With MACE-MPA-0 (machine-learned potential), we obtain for PbCsBr3 (Pnma) a volume per atom of 40.8 Å³/atom. As measured, PbCsBr3 (Pnma) has a volume of 39.66 Å³/atom (293 K, diffraction).

With GFN1-xTB (tight binding), we obtain for Sn2GeSi5 (Amm2) a volume per atom of 24.5 Å³/atom.

With PBE, we obtain for Cu (Fm-3m) a volume per atom of 12.1 Å³/atom. Experimentally, Cu (Fm-3m) has a volume of 11.81 Å³/atom (diffraction).

Calculations on InGaZnO4 (R3m) with r2SCAN yield a volume per atom of 11.6 Å³/atom.

Calculations on OsSbS (P21/c) with PBEsol yield a volume per atom of 18.4 Å³/atom.

With PBE, we obtain for Ga2InScN4 (Pm) a volume per atom of 13.6 Å³/atom.

With PBEsol, we obtain for L12 PdNi3 a volume per atom of 11.5 Å³/atom.

With PBE, we obtain for Al2NiCo (P4/mmm) a volume per atom of 11.9 Å³/atom.

With rigid-ion Morse (force field), we obtain for SiGe3O8 (Immm) a volume per atom of 9.1 Å³/atom.

Calculations on CdZn3Te2Se2 (Cmm2) with PBEsol yield a volume per atom of 26.4 Å³/atom.

With PBE, we obtain for GaCsS2-mC16 (C2/c) a volume per atom of 33.1 Å³/atom. In the lab, it shows a volume of 30.83 Å³/atom (diffraction).

Calculations on β-Zn2BaAs2 (I4/mmm) with PBE yield a volume per atom of 23.5 Å³/atom. Measurements on Zn2BaAs2 (Pnma) find a volume of 23.19 Å³/atom (diffraction).